DFT results

Calculations on Y2Ag2MgSn intermetallic in P3m1, no. 156 (superlattice with 1/1 periodicity) with PET-MAD-S 1.6 (machine-learned potential) yield a ΔEf of -0.42 eV atom⁻¹. Calculations on VTaCN in P3m1, no. 156 with MACE-MPA-0 (machine-learned potential) yield a K0 of 279 GPa. Calculations on rutile GeO2 in P42/mnm with DFT (PBE) yield a unit-cell parameter a of 4.489 Å, a c of 2.906 Å, a ρ_calc of 5.933 g/cm³, an average distance from each atom to its closest neighbor of 1.900 Å and a mean interatomic distance between germanium and its 6 nearest neighbouring atoms of 1.917 Å. When GeO2 (P42/mnm) is measured, a = 4.396, c = 2.863 Å (tetragonal) and the density is 6.239 g/cm³ (tetragonal, 298 K). With DFT-LDA, we obtain for the manganese cobalt arsenide MnCoAs4 in P2/m, no. 10 (remark: doubtful: it includes the strain energy of another functional's geometry) a ΔEf of -0.29 eV atom⁻¹. With GFN1-xTB (tight binding), we obtain for SiGeC6 in P-4m2, no. 115 (superlattice with 2/2 periodicity) a mean atomic volume of 8.4 Å3/atom. With DFT (PBE), we obtain for ZnCdC2O6 in R-3 (1 + 1 superlattice) a conduction-band effective mass of 0.73 m_e. Calculations on rutile SnO2 with PBE0 yield a calculated energy band gap of 3.12 eV. Experimentally, it has a band gap of 3.59 eV. Calculations on Nb2Mo3W3 intermetallic in R-3m, no. 166 (superlattice with 1/1 periodicity) with r2SCAN meta-GGA yield a ΔEf of -0.07 eV atom⁻¹.